BaIrSiO6 in P312 by PBEsol (remark: doubtful) => mean atomic volume 13.7 Å3/atom
beta-magnesium silver antimonide in P4/nmm by WC => mean atomic volume 22.1 Å3/atom [experiment: MgAgSb (I-4c2): volume 22.27 Å³/atom (diffraction)]
SrPbO3 in C2/m by vdW-DF => mean atomic volume 18.2 Å3/atom [experiment: SrPbO3 (Pnma): volume 14.54 Å³/atom (diffraction)]
MgRuGa in Pmmm by HSE06 => mean atomic volume 17.9 Å3/atom
Ca4Mg in I4/m by PET-OMAD-S (machine-learned potential) => mean atomic volume 36.4 Å3/atom
Al2CTe in P-4m2 by PET-OMat-S (machine-learned potential) => mean atomic volume 19.1 Å3/atom
Pb6SSe4Te in P3m1 by r2SCAN => mean atomic volume 29.8 Å3/atom
Zr3MoIr2 in Cmmm by HSE06 => mean atomic volume 17.7 Å3/atom
K3RbGe2As4 in Cm by r2SCAN => mean atomic volume 31.7 Å3/atom
HgZn4Te4S in I-4 by PET-OMAD-S (machine-learned potential) => mean atomic volume 27.0 Å3/atom
Ga2AlPAs2 in I-4m2 by GFN1-xTB (tight binding) => mean atomic volume 22.7 Å3/atom
TiTe2 in P63mc by rVV10 => mean atomic volume 28.4 Å3/atom [experiment: TiTe2 (P-3m1): volume 26.76 Å³/atom (diffraction)]
CsZnAlF6 in P312 by PBEsol => mean atomic volume 16.8 Å3/atom
Al2O3 in P63/mmc, at 4 GPa by AM05 => mean atomic volume 9.0 Å3/atom [experiment: Al2O3 (R-3c) at ambient pressure: volume 8.50 Å³/atom (diffraction)]
BaZnO2 in P3121 by vdW-DF-cx => mean atomic volume 16.6 Å3/atom [experiment: volume 17.00 Å³/atom (diffraction)]
Mo4C2SiGe in P-6m2 by r2SCAN => mean atomic volume 13.0 Å3/atom